Simulation summary

hexagonal Mg3BN3 was studied in r²SCAN, where its electron density-of-states effective mass equals 0.36 m0, its DOS effective mass m_d* for holes equals 6.71 m0, its smallest vertical gap to the next band up among states near the conduction band edge equals 0.33 eV, its lightest principal electron mass equals 0.31 m0, its heaviest principal electron mass equals 0.50 m0 and its energy of the lowest opposite-spin conduction state above the conduction band minimum equals 0.00 eV.
Within r²SCAN, Sc2HfSe4 (Cmmm) is found to have an atomic volume of 22 Å³/atom.
Within the study of a defect (r²SCAN, against HSE06's band edges), Ga_Zr in PbZrS3 (No. 62) is found to have a defect formation energy at mid-gap under the most favorable growth conditions of 0.98 eV.
WReB (103) (No. 69) was studied in r²SCAN, where its surface formation energy equals 3.2 J/m^2.
Within a hydrogen-like model (on r²SCAN+rVV10's band mass), Ga_i in AgZnGaTe3 (No. 8) (remark: a hydrogen-like estimate) is found to have a DD-RSH-CAM donor ionization energy of 0.01 eV and a min(E_T − E_V, E_C − E_T) for the deepest defect level in DD-RSH-CAM of 0.01 eV.
Within r²SCANh, LaBi16Sc15O48 (No. 146) (remark: with spin-orbit coupling) is found to have an energy relative to competing phases of 59 meV atom⁻¹.
In experiments on Na2Mg5(PO4)4 (P-1), the volume is 11.21 Å³/atom (297 K, diffraction). Within r²SCAN, Na2Mg5(PO4)4 (P-1) is found to have an atomic volume of 11 Å³/atom.
orthorhombic Cu2GeSe3 was studied in r²SCAN (remark: 44% if the elements aren't told apart), where its area fraction of the dominant facet family in the Wulff shape equals 34 %.